We ran RS-DDH on the potassium chromium oxide K$_3$CrO$_8$ (space group I$\bar{4}$2m) and found that its largest local spin magnetic moment μ$_{spin}$ is 1.472 μB.

We ran MS1 on Si$_2$BGe (space group C2/m) (at the lattice parameters of Si$_2$CGe) and found that its avg. Fermi velocity v$_F$ is 8.362 10⁵ m/s.

We ran PET-OMat-S (machine-learned potential) on the hafnium tantalum aluminum carbide HfTa$_2$AlC$_3$ (space group R3m) and found that its bulk elastic modulus is 198 GPa.

We ran r²SCAN+rVV10 on ZrSeTe (space group P2$_1$/m) (2 GPa) and found that its density of electronic states g(E) within roughly 0.2 eV on either side of the Fermi level is 0.145 states/eV per atom.

When In3GaS4 (space group Cm) (-2% biaxial strain in the (100) plane) is calculated with rev-vdW-DF2, the atomic volume is 24.8 A^3/atom.

When intermetallic Co$_4$Pt$_5$ (space group I4/mmm) is calculated with DFT-PBEsol, the total magnetic moment per atom is 1.03 μ_B/atom.

When intermetallic Au$_3$Ag$_6$Sn$_2$Bi (space group P3m1) is calculated with DFT-r2SCAN, the density of electronic states g(E) within roughly 0.4 eV on either side of the Fermi level is 0.300 states/eV per atom.

We ran DFT-r2SCAN on Li2MoF6 (space group P312) (-1.5% biaxial strain in the (0001) plane, other dimensions held) and found that its total magnetic moment per atom is 0.22 μ_B/atom.

When B$_2$SbAs (space group P3m1) is calculated with HSEsol, the computed energy gap is 1.14 eV.

We ran DFT-PBEsol on ordered Rb$_{0.5}$Cs$_{0.5}$O$_3$ (space group Cmmm) and found that its computed energy gap is 0.00 eV.

We ran DFT (LDA) on intermetallic W$_2$Co$_3$Al (space group P4/mmm) (at the lattice parameters of Ti$_2$Co$_3$Al) and found that its total magnetic moment per atom is 0.32 μ_B/atom.

We ran DFT-r2SCAN on LaPdInGa2 (space group Imm2) and found that its distance from In to its farthest first-shell neighbor is 2.762 Å.

When Ge2H2Cl4 (space group P21/c) is calculated with rVV10 (remark: doubtful), the hole effective mass (harmonic mean over directions) is 2.031 m0.

We ran evGW0@PBEsol on β-acetonitrile (ethanenitrile) (space group Cmc2$_1$) (4 GPa) and found that its computed energy gap is 9.67 eV.

We ran SevenNet-0 (machine-learned potential) on intermetallic HfIrAg (space group Cmcm) (remark: doubtful: it relaxed to a cell whose proportions differ from the given one's by over 8%) and found that its formation energy per atom is -0.56 eV atom⁻¹.

When a 2D form of ordered GeSe$_{0.5}$Te$_{0.5}$ is calculated with DFT (LDA), the CBM effective mass is 0.09 m0.

When the scandium zinc tin nitride Sc$_2$ZnSnN$_4$ (space group Pm) is calculated with DFT-PBEsol (remark: without LO-TO splitting), the highest optical phonon frequency at Γ is 659 cm⁻¹.

When Hg2Cd2S3Te (space group P4mm) is calculated with DFT-HSE06 (remark: doubtful: it includes the strain energy of another functional's geometry), the formation energy per atom is -0.28 eV atom⁻¹.

When tantalum digermanide (space group P6$_2$22) is calculated with DFT-HSE06, the density of electronic states g(E) within roughly 0.2 eV on either side of the Fermi level is 0.308 states/eV per atom.

We ran DFT-PBEsol on MgZn2Te3 (space group Imm2) and found that its computed direct gap E$_g$,dir is 1.513 eV.

When intermetallic ZrIrCo$_4$ (space group F$\bar{4}$3m) is calculated with PBEsol+DMFT, the largest long-lived d-shell local moment in the paramagnetic state is 0.656 μB, the maximum instantaneous local moment of a d shell is 1.557 μB and the mass enhancement m*/m is 1.895.

We ran DFT-r2SCAN on intermetallic Rh$_2$Mg$_3$ (space group P$\bar{3}$m1) (at the lattice parameters of Rh$_2$In$_3$) and found that its average nearest-neighbour interatomic distance is 2.672 Å and its average distance from the Mg site to its first coordination shell is 2.929 Å.

We ran DFT-r2SCAN on Li7BiO6 (space group R3) (on the lattice of Li7NbO6) and found that its average nearest-neighbour interatomic distance is 1.874 Å and its average distance from the Bi site to its 6 nearest neighbors is 2.092 Å.

We ran DFT-r2SCAN on Al$_3$As$_2$Sb (space group P$\bar{3}$m1) and found that its atomic volume is 19.9 A^3/atom.

We ran HSE06@PBE on lithium aluminum ditelluride (space group I$\bar{4}$2d) and found that its computed energy gap is 2.98 eV.

When In2Al4N3As3 (space group P3m1) (+1.5% shear strain between [0001] and [1-100]) is calculated with DFT-r2SCAN, the density of electronic states g(E) within roughly 0.4 eV on either side of the Fermi level is 0.069 states/eV per atom, the elastic strain energy is 0.452 meV atom⁻¹ and the shearing stress (τ) is 0.540 GPa.

When the magnesium vanadium oxide Mg$_2$V$_3$O$_8$ (space group C2/m) is calculated with GAM (remark: doubtful: it includes the strain energy of another functional's geometry), the formation energy per atom is -2.00 eV atom⁻¹.

When the iron silicide Fe$_3$Si$_2$ (space group R$\bar{3}$m) (-0.75% equibiaxial strain in (0001)) is calculated with OFR2, the total magnetic moment per atom is 0.98 μ_B/atom.

When tausonite (strontium titanium trioxide) is calculated with optB88-vdW, the atomic volume is 12.2 A^3/atom. In the lab, SrTiO3 (Pm-3m) shows a volume of 11.91 Å³/atom (diffraction).

We ran DFT-r2SCAN on the rubidium thallium terbium sulfide Rb$_2$TlTb$_3$S$_6$ (space group C2/m) (1 GPa) and found that its total magnetic moment per atom is 1.50 μ_B/atom.

We ran DFT-PBEsol on FePt5 (space group Cmmm) (spins alternating (110) planes) and found that its atomic volume is 14.5 A^3/atom.

When the calcium lanthanum iron germanide CaLaFe$_4$Ge$_4$ (space group P4/mmm) is calculated with PBEsol+SOC, the density of electronic states g(E) within roughly 0.2 eV on either side of the Fermi level is 0.826 states/eV per atom, the largest local spin magnetic moment μ$_{spin}$ is 2.270 μB and the largest orbital moment magnitude on any atom is 0.088 μB.